Simulation summary

[SCAN+rVV10] SrPbSSe in R3m, using the SrCaSSe cell parameters: theoretical smallest direct gap = 1.884 eV
[DD-r2SCANH] NaSO4 in P-1: theoretical smallest direct gap = 10.06 eV, median energy of the optical transitions = 18.95 eV
[HSE06+D3] silicon(IV) selenide (SiSe2) in Ibam, pressurized to 4 GPa: theoretical smallest direct gap = 2.706 eV, median energy of the optical transitions = 7.091 eV
[r2SCAN0] cadmium(II) sulfide (CdS) in P63mc, initial space group P63mc: theoretical smallest direct gap = 3.157 eV; vs observed: CdS (sphalerite, F-43m): band gap 2.42 eV (298 K)
[DD-RSH-CAM] C10H14O4Pt in P-1, pressurized to 2 GPa: theoretical smallest direct gap = 5.298 eV
[HSE06 hybrid DFT] MgCdTe2 in Cm: theoretical smallest direct gap = 2.281 eV
[HSE06 hybrid DFT] LiF5 in I41/amd: theoretical smallest direct gap = 1.900 eV
[HSE06+D3(BJ)] C12H16CdN2S8 in C2/m, +0.8% isotropic strain within the (010) plane: theoretical smallest direct gap = 2.390 eV
[HSE06 hybrid DFT] Sr4PbSe5 in I4/mmm, using the Sr4PbS5 cell parameters: theoretical smallest direct gap = 1.567 eV
[HSE06 hybrid DFT] Na3ReO4 in Imm2: theoretical smallest direct gap = 3.210 eV, hole mass (harmonic mean over directions) = 1.959 m_e
[HSEsol] beta-SnS in Cmcm, -1.6% uniaxial strain along [010]: theoretical smallest direct gap = 0.967 eV, median energy of the optical transitions = 2.931 eV; vs observed: unstrained SnS (alpha-SnS, orthorhombic Pnma): smallest direct gap 1.39 eV (single crystal, 27 K, spectroscopic ellipsometry)
[r2SCAN meta-GGA] hafnium germanate (HfGeO4) in C2/m, using the TiGeO4 cell parameters: theoretical smallest direct gap = 4.814 eV